| formula | space group | system | method | remark | result | measured |
|---|---|---|---|---|---|---|
| CoPt | Pmma | - | OFR2 | not the ground state; doubtful: it includes the strain energy of another functional's geometry | ΔH_f 0.0 eV atom⁻¹ | CoPt (P4/mmm): formation enthalpy = -25 kJ/mol (thermochemical compilation) |
| cubic Sr6Si2N | Fm-3m | - | BLYP | - | D(E) averaged from about 0.2 eV below to about 0.2 eV above E_F 0.546 states/eV per atom | - |
| Nb8Pd | I4/mmm | - | MACE-MPA-0 (machine-learned potential) | without LO-TO splitting | maximum zone-center phonon frequency (no LO-TO splitting) 212 1/cm | - |
| monoclinic TaNbO2I6 | Cm | - | vdW-DF3-opt2 | - | calculated electronic band gap 0.8 eV | - |
| tetragonal CaAgIn | I4/mmm | - | DFT-PBEsol | - | basal-plane ρλ 12.39 10⁻¹⁶ Ω m²; c-axis resistivity–mean free path product 104.1 10⁻¹⁶ Ω m²; Poisson's ratio (Voigt–Reuss–Hill average) 0.299; polycrystalline P-wave velocity 3.619 km/s; S-wave velocity of the polycrystalline material 1.939 km/s; Debye temperature Θ_D from the average sound velocity 219.5 K | - |
| monoclinic NaInS2 | C2 | - | PET-MAD-S 1.6 (machine-learned potential) | without LO-TO splitting | maximum zone-center phonon frequency (no LO-TO splitting) 303 1/cm | NaInS2 (rhombohedral layered, R-3m): highest zone-centre phonon = 293 cm⁻¹ (film, 300 K, Raman) |
| trigonal Ga2AlN3 | P3m1 | at a pressure of 5 GPa | DFT-r2SCAN | without LO-TO splitting | maximum zone-center phonon frequency (no LO-TO splitting) 790 1/cm | - |
| Sr2AuCuAs2 | P-6m2 | - | DFT-HSE06 | - | V/N 24 Å^3/atom | - |
| Cu2O | Pn-3m | at 8 GPa | vdW-DF-cx | - | calculated electronic band gap 0.6 eV | Cu2O (Pn-3m) at ambient pressure: band gap = 2.12 eV (300 K) |
| orthorhombic Cs2Ag2Si3C | Pmm2 | - | r²SCAN+D3(BJ) | doubtful | average ε_∞ 4.797; directionally averaged long-wavelength refractive index 2.190 | - |
| InAl3P3N | P3m1 | - | r²SCAN+D3(BJ) | - | ΔH_f -0.5 eV atom⁻¹ | - |
| SrRuP | P4/nmm | - | optB88-vdW | - | V/N 24 Å^3/atom | - |
| tetragonal LaCuAl2Ga | I4mm | - | DFT-HSE06 | - | lowest ω_opt(Γ) (< 0 if imaginary) 108.4 1/cm | - |
| tetragonal PtIr2CuAl4 | P4mm | - | LDA (VWN) | - | D(E) averaged from about 0.2 eV below to about 0.2 eV above E_F 0.303 states/eV per atom | - |
| CoNi2 | I4/mmm | -1% biaxial strain in the (001) plane | mBEEF | - | D(E) averaged from about 0.2 eV below to about 0.2 eV above E_F 0.740 states/eV per atom; average band velocity magnitude at E_F 4.112 10⁵ m/s; degree of spin polarisation around E_F -61.13 %; largest single-site spin moment (m_max) 1.916 μB; strain energy E_s 1.905 meV atom⁻¹; average in-plane normal stress (+ tensile, − compressive) -3.190 GPa | - |
| Sc4Se3STe2 | C2 | - | HISS | - | CBM effective mass 0.56 m_0 | - |